| crystal | symmetry | system | method | remark | result | expt. |
|---|---|---|---|---|---|---|
| Ni3Al4 | C2/m | - | PBE | - | enthalpy of formation -0.39 eV atom⁻¹ | - |
| half-Heusler ScNiSb | - | neutral Sc self-interstitial (Sc_{i}), 24-atom host supercell | LDA | doubtful: the moment doesn't fit the electron count, so bands are partly filled on this k-mesh | computed widest gap in the density of states around E_F 0.310 eV; computed E_LUMO − E_HOMO 0.000 eV | undoped ScNiSb (F-43m): band gap = 0.38 eV (Arrhenius fit of resistivity) |
| alpha-GeSe | - | free-standing 2D crystal, 2 layers thick | rev-vdW-DF2 | - | cleavage energy E_cl 0.50 J m⁻² | - |
| white tin (Sn) | - | (1 0 0) face, 11.7 Å slab | PBEsol | - | workfunction 4.08 eV | work function = 4.4 eV ((100) face) |
| IrAl3 | P6_3/mmc | (11-20) face, 10.7 Å slab | LDA | - | workfunction 4.51 eV | - |
| HfTi5N6 | P2/m | neutral N vacancy (V_{N}) (site 3 of 4), 24-atom cell, μ_i = μ_i(pure element) | PBEsol | - | E_f 2.95 eV | - |
| matlockite-type BaFCl | - | (1 0 0) face, 6.6 Å slab | HSE06@PBE | - | CBM depth below vacuum 1.05 eV | - |
| CrMnAs2 | - | (010) film, about 12 Å thick (on the ordered crystal's own axes) | r2SCAN | - | net spin moment 1.32 μB/atom | - |
| GeSiO4 | P-421m | (100) surface, 6.5 Å film | PBE | - | surface energy per unit area 0.85 J m⁻² | - |
| Bi2Se3 | - | Cl dopant on a Se site (Cl_{Se}) (6-fold site) in a sheet, doped with 16.7% chlorine, biaxially strained in-plane by +1% | PBE | - | workfunction 4.36 eV | - |
| Li3PSe4 | I-42m | (1 0 0) face, 14.9 Å slab | TPSS | - | ionization potential (IP) 5.41 eV | - |
| PtPdTe4 | P2_1/c | (0 0 1) face, 9.9 Å slab | PBEsol | - | surface energy per unit area 0.45 J m⁻² | - |
| Cu3Au-type HfRh3 | - | (1 1 1) face, 11.2 Å slab | PET-OMat-S (machine-learned potential) | - | surface energy per unit area 1.94 J m⁻² | - |
| ordered Mg0.75Zn0.25O | Pm-3m | - | r2SCAN | - | enthalpy of formation -2.67 eV atom⁻¹ | - |
| γ′-Cu3Al | - | - | PBEsol | - | N(E) within ~0.4 eV of E_F 0.309 states/eV per atom | - |
| Mg3S2Se | P3m1 | As dopant on a S site (As_{S}) (site 2 of 2), 1 out of 8 | LAK | doubtful: it includes the strain energy of another functional's geometry | ΔE_sub 3.88 eV | - |
| Zr2Ir | I4/mcm | - | LAK | - | N(E) within ~0.4 eV of E_F 0.943 states/eV per atom | - |
| Ga4AlSb5 | Imm2 | - | PET-MAD-S 1.6 (machine-learned potential) | - | mean atomic volume 29.0 Å^3/atom | - |
| ordered Ta0.5Nb0.5As0.5P0.5 | Imm2 | (1 0 0) face, 6.7 Å slab | PBE | - | N(E) within ~0.2 eV of E_F 0.622 states/eV per atom | - |
| HfTiO4 | C2/m | - | HSE06 | - | computed smallest direct gap 5.089 eV | - |
| TiAgAl2 | P4/mmm | (1 1 0) face, 10.2 Å slab | PBEsol | - | N(E) within ~0.2 eV of E_F 0.652 states/eV per atom | - |
| PtSe2 | - | neutral Pt vacancy (V_{Pt}) in a sheet, 36-atom host supercell | GFN1-xTB (tight binding) | - | computed widest gap in the density of states around E_F 0.576 eV; computed E_LUMO − E_HOMO 0.576 eV | - |
| PdSeS | Pca21 | (100) surface, 11.6 Å film | PBE | - | workfunction 4.63 eV | - |
| Ni2PAs | C2/m | (010) surface, 8.7 Å film | PBEsol | - | surface energy per unit area 1.16 J m⁻² | - |